formula, symmetry, case, functional, volume [Å³/atom], expt.
ordered Ta0.5Nb0.5C, P-6m2, ε_biax = -2.4% in the (11-20) plane, PBE, 11.3, -
NiAuSn8 intermetallic, C222, ε_biax = +3% in the (001) plane, MACE-MPA-0 (machine-learned potential), 25.5, -
Fe6CoNi intermetallic, Amm2, ε_biax = +1% in the (001) plane, EAM (force field), 11.7, -
VSe2, P-3m1, -, PBE+D3(BJ), 18.8, -
LiMgPtSn intermetallic, F-43m, -, PET-OMat-S (machine-learned potential), 17.0, volume 16.36 Å³/atom (diffraction)
graphite (carbon), P63/mmc, ε_biax = +0.5% in the (0001) plane, r²SCAN+rVV10, 8.8, unstrained C (P63/mmc): volume 8.82 Å³/atom (diffraction)
cobalt platinum nickel silicide CoPt2Ni2Si4, P3m1, uniaxial strain ε = +1% along [0001], PBE, 14.5, -
MgPb2S2Se, Immm, ε_biax = -1.2% in the (001) plane, revPBE, 25.1, -
nickel diarsenide, C2/c, -, PET-OMAD-S (machine-learned potential), 17.1, NiAs2 (Pnnm): volume 16.29 Å³/atom (diffraction)
SnSSe, P63mc, -, PBE+D3(BJ), 22.9, -
willemite-II trisilicon tetranitride, I-43d, uniaxial strain ε = +0.75% along [111], GFN1-xTB (tight binding), 10.5, "unstrained Si3N4 (P63/m): volume 10.39 Å³/atom (200 K, diffraction)"
CaZnHf2O6, P4/mmm, -, PBE, 13.5, -
yttrium scandium gallium nitride YSc3GaN5, R3m, -, PET-OMat-S (machine-learned potential), 11.8, -
Cd2Zn2S3Se, P3m1, -1.5% biaxial strain in the (0001) plane, PBEsol, 22.3, -
SiTi, Fm-3m, -, PBEsol, 16.0, -
lanthanum yttrium aluminum oxide LaYAl2O6, Imm2, -, PBE, 10.8, -
β-cobalt metal, -, -, LDA, 10.0, volume 11.13 Å³/atom (diffraction)
Ta2Nb2VMoN6, P-6, -, r2SCAN, 11.0, -
Hg3S2Se, P3m1, at 4 GPa, Stillinger-Weber (force field), 24.6, -
WO2S, P4/mmm, -, PET-OMat-S (machine-learned potential), 17.7, -
Mg5Zn3Se8, R3m, -, PW91, 20.7, -
TiPt3Si4, Pm, at 3 GPa, PET-OMAD-S (machine-learned potential), 14.7, -
Ru2CoSn, Fm-3m, -, PBEsol, 14.3, -
monoclinic HfO2, P21/c, -, PBE, 11.8, volume 11.53 Å³/atom (diffraction)